First-principles data

formula & space group & case & method & remark & result & experiment \\
\hline
Pb3CdS2Se2 & R-3m & - & PBEsol & - & volume 25.3 Å^3/atom & - \\
Nb4W & I4/m & +0.75% biaxial strain in the (001) plane & PBEsol & - & min. optical phonon freq. at Γ (imag. as negative) 144.4 1/cm & - \\
CaMg2Sb2 & P-3m1 & at 4 GPa & PET-OMAD-S (machine-learned potential) & - & volume 25.5 Å^3/atom & CaMg2Sb2 (P-3m1) at ambient pressure: volume = 28.51 Å³/atom (diffraction) \\
TaPd3 & Pmmn & on the lattice of TaNi3 & r2SCAN & without LO-TO splitting & top zone-centre optical mode 357 1/cm & - \\
ZrTiNi & No. 129 & - & BLYP & - & volume 17.3 Å^3/atom & - \\
LiTaPtCd & No. 216 & - & PET-OMat-S (machine-learned potential) & without LO-TO splitting & top zone-centre optical mode 380 1/cm & - \\
GaAl2N3 & P3m1 & -1% biaxial strain in the (0001) plane & PET-OMat-S (machine-learned potential) & - & direction-averaged lattice contribution to the thermal conductivity at 300 K 136.8 W/mK; lattice contribution to the thermal conductivity normal to the c axis at 300 K 161.8 W/mK; lattice thermal conductivity in the c direction at 300 K 86.65 W/mK; direction-averaged lattice contribution to the thermal conductivity at 300 K with every element isotopically pure 144.5 W/mK & - \\
ScLaInSn & No. 216 & - & PBEsol & - & volume 25.8 Å^3/atom & - \\